First-principles data

Ni6Ge2Si in P-62m
functional: PBEsol
DOS near EF (about ±0.2 eV): 0.319 states/eV per atom

GaRu2Ti3 in P4/mmm, No. 123, on the lattice of Ti3Fe2Ga
functional: PBEsol
DOS near EF (about ±0.2 eV): 0.418 states/eV per atom

HfTa2B6 in P6/mmm, No. 191, on the lattice of Ta2NbB6
functional: PBEsol
DOS near EF (about ±0.2 eV): 0.238 states/eV per atom

YIrInGa4 in P4/mmm
functional: MS1
DOS near EF (about ±0.2 eV): 0.270 states/eV per atom

Hf2W2CN2 in Imm2
functional: HSE06
DOS near EF (about ±0.2 eV): 0.354 states/eV per atom

Bi2ZrCa in R-3m, No. 166, +2.4% uniaxial strain along [1-100], other dimensions held
functional: PBEsol
DOS near EF (about ±0.2 eV): 0.280 states/eV per atom
average Fermi velocity: 5.588 10⁵ m/s
elastic strain energy: 4.413 meV atom⁻¹
uniaxial stress (+ tensile, − compressive): 1.974 GPa

Pb3Ge2Sn in Imm2, No. 44
functional: r2SCAN+SOC
DOS near EF (about ±0.2 eV): 0.186 states/eV per atom

TaSiAs in P4/nmm, No. 129
functional: LDA
DOS near EF (about ±0.2 eV): 0.229 states/eV per atom

GaCdSc2 in Fm-3m, No. 225
functional: OFR2
DOS near EF (about ±0.2 eV): 0.749 states/eV per atom
average Fermi velocity: 2.922 10⁵ m/s

Al3GaN3As in P3m1, No. 156, -2.4% biaxial strain in the (0001) plane
functional: HSE12s
DOS near EF (about ±0.2 eV): 0.112 states/eV per atom
average in-plane stress (σxx + σyy)/2 (tensile > 0): -7.963 GPa

Au3Mg in I4/mmm, No. 139
functional: rMS-RPBEl
DOS near EF (about ±0.2 eV): 0.298 states/eV per atom
average Fermi velocity: 11.19 10⁵ m/s

Pd2ZrSr in P4/mmm, No. 123, -1.5% biaxial strain in the (001) plane
functional: PBEsol
DOS near EF (about ±0.2 eV): 0.668 states/eV per atom
average Fermi velocity: 4.072 10⁵ m/s
elastic strain energy: 4.345 meV atom⁻¹
average in-plane stress (σxx + σyy)/2 (tensile > 0): -2.161 GPa

HfZr2NbN4 in I4/mmm
functional: r²SCAN
DOS near EF (about ±0.2 eV): 0.378 states/eV per atom

YLaCd4 in F-43m, No. 216
functional: LDA
DOS near EF (about ±0.2 eV): 0.845 states/eV per atom

AlNiAuTi in F-43m, No. 216
functional: optB88-vdW
DOS near EF (about ±0.2 eV): 0.662 states/eV per atom
average Fermi velocity: 3.710 10⁵ m/s

WMoO5 in I4mm, No. 107
functional: r²SCAN
DOS near EF (about ±0.2 eV): 0.389 states/eV per atom
shear modulus (VRH average): 52.21 GPa
aggregate Young's modulus Y (VRH): 141.0 GPa
c11: 319.2 GPa
c12: 181.7 GPa
c13: 109.4 GPa

ordered TaW0.5Mo0.5C2 in Pmm2, No. 25
functional: r2SCAN+rVV10
DOS near EF (about ±0.2 eV): 0.490 states/eV per atom

Ge5Sn3 in R3m
functional: rev-vdW-DF2
DOS near EF (about ±0.2 eV): 0.081 states/eV per atom

GaNiGe in P4/nmm, No. 129
functional: LDA
DOS near EF (about ±0.2 eV): 0.391 states/eV per atom

TiTaCN in R-3m
functional: r²SCAN
DOS near EF (about ±0.2 eV): 0.327 states/eV per atom

NbTa2N3 in Amm2, No. 38
functional: HSE06
DOS near EF (about ±0.2 eV): 0.024 states/eV per atom

PtHfGe in P-62m, No. 189
functional: PBEsol
DOS near EF (about ±0.2 eV): 0.363 states/eV per atom
total-energy difference E − E_F-43m: 70.53 meV atom⁻¹

CdPbPAs in R3m
functional: LDA
DOS near EF (about ±0.2 eV): 0.156 states/eV per atom
average Fermi velocity: 4.658 10⁵ m/s

L12 Fe3Ga in Pm-3m
functional: MS-B86bl
DOS near EF (about ±0.2 eV): 0.413 states/eV per atom
average Fermi velocity: 3.192 10⁵ m/s
spin polarisation near the Fermi level: -55.81 %
maximum spin magnetic moment on a single atom: 2.430 Bohr magnetons
observed: Fe3Ga (Fm-3m): ordered moment 1.7 μB (for Fe)

SnAuBa in P63/mmc, No. 194, -0.75% biaxial strain in the (11-20) plane
functional: HSE06
DOS near EF (about ±0.2 eV): 0.854 states/eV per atom
elastic strain energy: 0.371 meV atom⁻¹
average in-plane stress (σxx + σyy)/2 (tensile > 0): -0.213 GPa

AlSe in P63/mmc, No. 194
functional: r2SCAN+D3(BJ)
DOS near EF (about ±0.2 eV): 0.380 states/eV per atom
average Fermi velocity: 5.509 10⁵ m/s
total-energy difference E − E_R3m: 481.5 meV atom⁻¹

PtRuSc2 in P4/mmm, No. 123
functional: LDA
DOS near EF (about ±0.2 eV): 0.260 states/eV per atom

A15 Nb3Te
functional: PBEsol
DOS near EF (about ±0.2 eV): 0.559 states/eV per atom
shear modulus (VRH average): 96.32 GPa
aggregate Young's modulus Y (VRH): 246.4 GPa
c11: 335.1 GPa
c12: 111.4 GPa
c44: 87.17 GPa

Cu2Pt3 in R-3m, No. 166, at 16 GPa
functional: AM05
DOS near EF (about ±0.2 eV): 0.774 states/eV per atom

W2VCN2 in C2, No. 5, at 15 GPa
functional: PBEsol
DOS near EF (about ±0.2 eV): 0.329 states/eV per atom

InBSb2 in P-4m2, No. 115, -2% uniaxial strain along [100]
functional: TM
DOS near EF (about ±0.2 eV): 0.152 states/eV per atom
elastic strain energy: 1.531 meV atom⁻¹
uniaxial stress (+ tensile, − compressive): -0.964 GPa

AgTi in Pmma, No. 51, +1.2% biaxial strain in the (010) plane
functional: LDA
DOS near EF (about ±0.2 eV): 1.550 states/eV per atom
average Fermi velocity: 2.423 10⁵ m/s
spin polarisation near the Fermi level: -5.47 %
maximum spin magnetic moment on a single atom: 0.159 Bohr magnetons